Calculated properties

crystal & space group & case & functional & V/N [A^3/atom] & measured \\
\hline
rhombohedral Bi$_{2}$Se$_{3}$ & R-3m & +1.2% axial strain in the [11-20] direction & GFN1-xTB (tight binding) & 26 & unstrained Bi2Se3 (R-3m): volume 28.38 Å³/atom (diffraction) \\
YLuF$_{2}$Cl$_{4}$ & C2 & - & PET-MAD-S 1.6 (machine-learned potential) & 20 & - \\
titanium nitride Ti$_{6}$N & P-31m & (0001) plane strained biaxially by +0.5% & HSE & 15 & - \\
BaIrRh & Imma & - & GGA-PBEsol & 20 & - \\
cesium rubidium potassium sulfide CsRb$_{2}$KS$_{2}$ & P-4m2 & - & PBEsol+D3(BJ) & 36 & - \\
ZnSc2ZrN4 & I-4 & - & r²SCAN & 14 & - \\
CuAuCdSnTe$_{4}$ & I-4 & - & DFT-LDA & 30 & - \\
SnSe2 & R-3m & at 3 GPa & vdW-DF-cx & 25 & SnSe2 (P-3m1) at ambient pressure: volume 25.73 Å³/atom (diffraction) \\
V3P & Pm-3n & - & GGA-PBEsol & 12 & - \\
intermetallic Ti$_{3}$Nb$_{3}$Pt$_{2}$ & Pmm2 & - & DFT-LDA & 16 & - \\
tin chloride SnCl$_{2}$ & C2/m & - & rVV10 & 28 & SnCl2 (Pnma): volume 26.49 Å³/atom (diffraction) \\
BaInSi$_{2}$Ge & Imm2 & - & GGA-PBEsol & 24 & - \\
LaAgPt2Al2 & Cccm & - & r²SCAN+SOC & 19 & - \\
Y2IrCuC & P4/mmm & - & HSE & 19 & - \\
CsRbHOCl & P1 & -0.75% biaxial strain in the (001) plane & GAM & 28 & - \\
Sc$_{3}$As$_{2}$S & Immm & (100) plane strained biaxially by -2% & DFT-LDA & 18 & - \\